DFT results

formula & space group & theory & remark & computed band-gap energy [eV] & experiment \\
\hline
orthorhombic ZnAlON & Pca2$_1$ & DD-r2SCANH with spin-orbit coupling & - & 4.7 & - \\
orthorhombic Ca$_2$BiO$_2$(AsO$_4$) & Cmc2$_1$ & DD-r2SCANH with spin-orbit coupling & - & 5.4 & - \\
cubic HgBe$_3$Te$_4$ & P$\bar{4}$3m & HSE06 & - & 1.7 & - \\
tetragonal AgInSiS$_4$ & I$\bar{4}$ & DD-RSH-CAM with spin-orbit coupling & - & 3.6 & - \\
orthorhombic In$_4$SnTe$_7$ & Pmn2$_1$ & G0W0 with spin-orbit coupling & - & 1.7 & - \\
cuprite Cu$_2$O & - & HSE06 & - & 2.0 & band gap 2.17 eV (cuprite, single crystal, 1.2 K, optical absorption) \\
orthorhombic Cs$_2$Mg$_3$Te$_4$ & Ibam & HSE06 & - & 3.4 & - \\
orthorhombic Ba$_3$Au$_2$Sn$_3$ & Cmcm & PBEsol & - & 0.0 & - \\
Sr2GaGeP & P21/m & HSE06 & - & 0.4 & - \\
tetragonal Ho$_2$SbO$_2$ & I4/mmm & r2SCAN & 4f levels left out & 0.0 & - \\
monoclinic RaCaCrF$_7$ & P2$_1$/c & r2SCAN+U & - & 4.0 & - \\
tetragonal Hf$_2$TiO$_6$ & P4$_2$/mnm & DD-r2SCANH with spin-orbit coupling & - & 4.8 & - \\
cubic Cu$_4$(SO$_4$)Te & P2$_1$3 & DD-r2SCANH with spin-orbit coupling & - & 1.5 & - \\
CaAlSiO4F & C2/c & HSE06 & - & 7.3 & - \\
orthorhombic ordered Mg$_{0.5}$Hg$_{0.5}$Se & Pmn2$_1$ & HSEsol & - & 1.3 & - \\
tetragonal Dy$_2$O$_2$IBr & P4mm & HSE06 & 4f levels left out & 4.5 & - \\
rhombohedral SrIn$_2$N$_2$ & R$\bar{3}$m & HSE06 & - & 1.1 & - \\
rhombohedral Sn$_4$GeTe$_4$Se & R3m & HSE06+D3 & - & 0.3 & - \\
tetragonal SrNi$_4$Cu$_8$ & I4/mmm & r2SCAN & - & 0.0 & - \\
monoclinic La$_2$GaN$_3$ & C2/c & an optimally tuned hybrid with spin-orbit coupling & - & 2.6 & - \\
trigonal K$_2$TeO$_3$ & P$\bar{3}$ & r2SCAN & - & 3.9 & - \\
CaNb2O4 & Pbcn & HSE06 & - & 2.2 & - \\
trigonal ordered Ge$_{0.125}$Si$_{0.875}$O$_2$ & P3$_1$21 & HSE06 with spin-orbit coupling & - & 7.3 & - \\
monoclinic Zn$_2$Sn$_3$O$_8$ & C2/m & HSE06 & - & 3.1 & - \\